formula, symmetry, case, experimental value, functional, remark, result
rhombohedral NiTe, R-3m, -, NiTe (P63/mmc): volume 18.15 Å³/atom (diffraction), r2SCAN+rVV10, -, volume 19.8 Å³ per atom
triclinic SnPbGe2Si8, P1, -, -, DFT-r2SCAN, without LO-TO splitting, highest zone-center phonon frequency 502 cm⁻¹
monoclinic Sn5SiP6, Cm, -, -, r2SCAN+D3(BJ), -, formation energy 0.01 eV per atom
cubic WMoCoAl, F-43m, -, -, DFT-r2SCAN, without LO-TO splitting, highest zone-center phonon frequency 328 cm⁻¹
rhombohedral TlBiTe2, R3m, -, -, DFT (LDA), -, volume 33.6 Å³ per atom
orthorhombic SnSi3, Pmmn, uniaxial strain ∥ [010]: -1.5%, -, DFT-r2SCAN, -, longest distance from Sn to its first shell of neighbours 2.593 Å; mean transverse strain 0.322 %
tetragonal Y2NbVO8, I-4m2, -, -, DFT (LDA), -, formation energy -3.45 eV per atom
trigonal Ta4Se3S5, P3m1, -, -, r2SCAN+D3(BJ), -, lowest optical phonon at the zone centre (negative if imaginary) 92.82 cm⁻¹
B2 RuAl, -, -, -, TASK, -, "density of states within about 0.2 eV of the Fermi level 0.718 states/eV per atom; mean Fermi velocity 6.187 10⁵ m/s; Drude plasma energy (mean over directions) 8.338 eV; resistivity times mean free path, ρλ (mean over directions) 5.509 10⁻¹⁶ Ω m²"
tetragonal Zr3C2N, I4/mmm, -, -, DFT-PBEsol, -, "elastic constant C33 530.7 GPa; elastic constant C44 167.7 GPa; Drude plasma energy (mean over directions) 5.264 eV; Drude plasma energy (in the basal plane) 5.275 eV; Drude plasma energy (along c) 5.242 eV; resistivity times mean free path, ρλ (mean over directions) 13.85 10⁻¹⁶ Ω m²"
Sc7AlN8, P4/mmm, -, -, DFT-PBEsol, -, theoretical band gap 0.00 eV
Pd3FeZn2, P4/mmm, -, -, DFT-HSE06, -, volume 14.3 Å³ per atom
Al2B3N5, I-4m2, +1% biaxial strain in the (100) plane, -, DFT-PBEsol, -, "energy relative to the unstrained cell 3.301 meV/atom; mean in-plane stress, positive in tension 7.188 GPa"
hexagonal Zr2AlO, P6_3/mmc, -, -, DFT-PBEsol, -, formation energy -1.50 eV per atom
monoclinic Ge4S2SeTe, Cm, 2 GPa, -, DFT-r2SCAN, -, lowest optical phonon at the zone centre (negative if imaginary) 58.40 cm⁻¹
tetragonal CaPtLi2, P4/mmm, in the unit cell of CaPtAu2, -, optPBE-vdW, doubtful, mean Fermi velocity 4.997 10⁵ m/s
trigonal Ti3MoAl2C2, P3m1, -, -, DFT-HSE06, -, bulk modulus 167 GPa
kotulskite (PdTe), -, +1% (0001) biaxial strain, -, rev-vdW-DF2, without LO-TO splitting, highest zone-center phonon frequency 171 cm⁻¹
HfS2, I4/m, -, -, DFT-r2SCAN, -, lowest optical phonon at the zone centre (negative if imaginary) 50.88 cm⁻¹; mean lattice thermal conductivity at 300 K 4.237 W/(m K); lattice thermal conductivity along the c axis at 300 K 7.420 W/(m K); mean lattice thermal conductivity at 300 K with a single isotope of each element 4.252 W/(m K)
O1-NiO2, P-3m1, +3.6% shear strain between [1-100] and [0001], -, rVV10, doubtful: it relaxed to a cell whose proportions differ from the given one's by over 8%, lowest optical phonon at the zone centre (negative if imaginary) 470.9 cm⁻¹
trigonal Zr3SeTe5, P3m1, +1.6% (0001) biaxial strain, -, LDA (VWN), -, theoretical band gap 0.00 eV
tetragonal LaCoP, I4_1md, -0.8% (001) biaxial strain, -, DFT-PBEsol, -, lowest optical phonon at the zone centre (negative if imaginary) 84.60 cm⁻¹
tetragonal ZrSi4C5, I-4, in the unit cell of TiSi4C5, -, DFT-HSE06, -, lowest optical phonon at the zone centre (negative if imaginary) 239.7 cm⁻¹
Pt4SiGe3, Cm, -, -, AM05, doubtful: it includes the strain energy of another functional's geometry, formation energy -0.37 eV per atom
rhombohedral Se4O9, R-3, -2% (0001) biaxial strain, -, r2SCAN+D3(BJ), -, strain normal to the (0001) plane 0.909 %
tetragonal Mg2AuGaSe4, I-42m, 8 GPa, -, MS1, -, volume 22.7 Å³ per atom
CdLa2VO6, R-3, -, -, DFT-PBEsol, -, density of states within about 0.2 eV of the Fermi level 0.509 states/eV per atom; spin polarisation near the Fermi level 100 %; shear modulus (Hill average) 28.55 GPa; Young's modulus (Hill average) 80.24 GPa; elastic constant C11 234.1 GPa; elastic constant C12 133.1 GPa
δ3-MoN, -, -, "band gap 0 eV (hexagonal, ordered, a metal, no gap)", DFT-HSE06, -, theoretical band gap 0.00 eV
TiS2, R-3m, -, "TiS2 (P-3m1): band gap 0.3 eV (give or take 0.1, an indirect gap, at an unstated temperature, by angle-resolved photoemission, on a nearly stoichiometric sample)", HSEsol, -, theoretical band gap 0.43 eV
Cd3SnTe4, I-42m, -, -, PET-OMat-S (machine-learned potential), -, lowest optical phonon at the zone centre (negative if imaginary) 37.74 cm⁻¹
monoclinic AuAsO2, P2_1/m, -0.8% (001) biaxial strain, -, DFT-PBEsol, -, lattice constant a 6.069 Å; lattice constant b 3.036 Å; lattice constant c 6.673 Å; density 8.776 g/cm³; mean distance to the nearest neighbour 1.916 Å; shortest distance from Au to its first shell of neighbours 2.043 Å
hexagonal Ti6AgSn, P-6m2, -, -, DFT-r2SCAN, -, theoretical band gap 0.00 eV